Computed values

| compound | space group | case | functional | calculated largest E$_{g}$ near the Fermi energy [eV] | calculated HOMO-LUMO energy gap ΔE$_{HL}$ [eV] | experiment |
|---|---|---|---|---|---|---|
| ordered WSe$_{0.5}$Te$_{1.5}$ | - | substitutional Sb impurity at the Te site (Sb$_\text{Te}$) (site 1 of 3) in a sheet, site fraction 1/18 | optPBE-vdW | 0.995 | 0.000 | - |
| wolframite-type MgWO$_{4}$ | - | - | LDA | 3.222 | 3.222 | band gap = 4.06 eV (wolframite, direct, optical absorption) |
| wolframite-type MgMoO4 | P2/c | Au substituting for Mg, 1 in 4 | HSE06 | 1.163 | 0.000 | undoped MgMoO4 (C2/m): band gap = 4.97 eV (single crystal, optical absorption edge) |
| RbMg$_{4}$P$_{2}$As | P4/mmm, no. 123 | - | HSE06 | 1.802 | 1.802 | - |